Rh3Pb2S2 [R-3m, #166] by DFT-PBEsol → volume 18.6 Å^3/atom
NiFe [R-3m], +1% uniaxial strain along [0001] by MACE-MPA-0 (machine-learned potential) → volume 11.5 Å^3/atom; vs measured: unstrained NiFe (P4/mmm): volume 11.49 Å³/atom (diffraction)
TlPbI3 [Pm-3m] by PBE+D3 → volume 48.2 Å^3/atom; vs measured: TlPbI3 (Cmcm): volume 40.81 Å³/atom (diffraction)
BaPbZr2O6 [Pmm2], -1% biaxial strain in the (001) plane by MACE-MPA-0 (machine-learned potential) → volume 15.2 Å^3/atom
Ni3S2 [R32, #155] by DFT-r2SCAN → volume 13.1 Å^3/atom; vs measured: volume 13.60 Å³/atom (diffraction)
AlB2-type NbB2 [P6/mmm, #191] by PET-MAD-S 1.6 (machine-learned potential) → volume 9.3 Å^3/atom
ordered In0.5Al1.5O3 [R3, #146], +0.75% isotropic strain within the (10-10) plane by PET-MAD-S 1.6+D3(BJ) (machine-learned potential) → volume 9.4 Å^3/atom
LiIn [Fd-3m, #227] by PET-OMat-S (machine-learned potential) → volume 20.5 Å^3/atom; vs measured: volume 19.53 Å³/atom (diffraction)
Fe2CoNi [P4/mmm, #123] by EAM (force field) (remark: doubtful: it relaxed to a cell whose proportions differ from the given one's by over 8%) → volume 11.5 Å^3/atom
SiO2 [Cmcm, #63] by Tersoff (force field) → volume 18.8 Å^3/atom; vs measured: SiO2 (P3121): volume 12.58 Å³/atom (diffraction)
ZrSi3O8 [Fmm2, #42] by DFT-PBEsol → volume 20.6 Å^3/atom
t-ZrO2 by DFT (LDA) → volume 10.8 Å^3/atom; vs measured: volume 11.16 Å³/atom (diffraction)
ordered Ga0.5Al0.5N [P3m1, #156], -1% isotropic strain within the (0001) plane by DFT-PBE → volume 11.0 Å^3/atom
VSe2 [P-3m1, #164] by DFT (LDA) → volume 18.5 Å^3/atom
FeIrNi2 [Pmm2], at 12 GPa by DFT-PBE → volume 11.6 Å^3/atom
BaC8 [Fddd, #70] by PET-OMAD-S (machine-learned potential) → volume 12.4 Å^3/atom
TlBiSe2 [R-3m, #166], at 6 GPa by DFT-r2SCAN → volume 26.9 Å^3/atom
Ni6GeSi [P4/mmm], +2% uniaxial strain along [001] by PET-OMat-S (machine-learned potential) → volume 11.1 Å^3/atom
PbZrO2Se [P4/mmm] by MACE-MPA-0 (machine-learned potential) → volume 19.8 Å^3/atom
Sr2Cu3InO7 [Pmmm, #47], uniaxial strain ε = +1% along [001] by PET-MAD-S 1.6 (machine-learned potential) → volume 12.3 Å^3/atom
Pt2CoNiAl4 [P4/mmm, #123] by PET-OMat-S (machine-learned potential) → volume 13.4 Å^3/atom
CdTaO3 [Pm-3m, #221] by SevenNet-0 (machine-learned potential) → volume 13.0 Å^3/atom
NaCaBO3 [C2/c, #15] by SevenNet-l3i5+D3(BJ) (machine-learned potential) → volume 12.2 Å^3/atom
LiO3Cl [P2_1/m, #11] by DFT-PBEsol → volume 13.2 Å^3/atom
Li2TaPO6 [R3, #146] by MACE-MPA-0 (machine-learned potential) → volume 9.2 Å^3/atom
Au2S3 [Fdd2, #43] by DFT-PBEsol → volume 20.1 Å^3/atom
SiGe [P63/mmc] by PET-OMAD-S (machine-learned potential) → volume 17.6 Å^3/atom
ordered In0.4Al0.6As [C2, #5] by PET-MAD-S 1.6 (machine-learned potential) → volume 24.9 Å^3/atom
GeCO4 [F-43m] by DFT-r2SCAN → volume 14.9 Å^3/atom
TaTiRu3Co3 [P4mm, #99], -2% isotropic strain within the (001) plane by PET-OMat-S (machine-learned potential) → volume 13.0 Å^3/atom
Nb, +1.5% isotropic strain within the (001) plane by DFT-PBEsol → volume 17.7 Å^3/atom; vs measured: unstrained Nb (Im-3m): volume 18.07 Å³/atom (diffraction)
Ti2CN [P4/mmm], at 4 GPa by LAK → volume 9.9 Å^3/atom